Calculated properties

Sr2SnO4 (P21/m)
functional: MS-B86bl
calculated smallest direct gap: 2.808 eV
lab value: Sr2SnO4 (Cmce): optical gap = 4.6 eV (roughly, at an unstated temperature, by optical absorption)

RbCd2BO3Br2 (R32, No. 155), on the lattice of RbZn2BO3Br2
functional: PBEsol0
calculated smallest direct gap: 5.412 eV

ordered WSe0.25Te1.75 (Cm, No. 8)
functional: DFT-LDA
calculated smallest direct gap: 0.880 eV

Li2BaTiO4 (I-42m, No. 121), -0.75% uniaxial strain along [001]
functional: HSE06 hybrid DFT
calculated smallest direct gap: 6.298 eV

Rb2LiAsF6 (Fm-3m, No. 225)
functional: evGW0@r2SCAN
calculated smallest direct gap: 8.130 eV

Ba2BiInS5 (Cmc21)
functional: HSE06 hybrid DFT
calculated smallest direct gap: 2.828 eV

KAlSnO4 (I-4, No. 82)
functional: SOGGA11
calculated smallest direct gap: 3.559 eV

CaZn2O3 (P31m, No. 157)
functional: r2SCAN meta-GGA
calculated smallest direct gap: 1.979 eV

Y6MoO12 (R-3)
functional: HSEsol
calculated smallest direct gap: 3.686 eV

Sr2Hf3O8 (C2/m, No. 12), at 1.5 GPa
functional: r2SCAN meta-GGA
calculated smallest direct gap: 5.096 eV

Zr2Pt2GaSb (I-42d, No. 122)
functional: r2SCAN+rVV10
calculated smallest direct gap: 1.212 eV

AuInAt4 (I-4, No. 82), on the lattice of AgInAt4
functional: HSE06 hybrid DFT
calculated smallest direct gap: 1.737 eV

MgCd3Te4 (P3m1), +2% uniaxial strain along [1-100], other dimensions held
functional: TASK
calculated smallest direct gap: 2.184 eV

K2PtS2 (Cmc21)
functional: r2SCAN+SOC
calculated smallest direct gap: 1.946 eV

BeZn3Se4 (P3m1, No. 156)
functional: HSE06 hybrid DFT
calculated smallest direct gap: 2.851 eV

ordered Cs0.5Rb0.5PbF3 (Pm, No. 6)
functional: evGW@r2SCAN
calculated smallest direct gap: 7.548 eV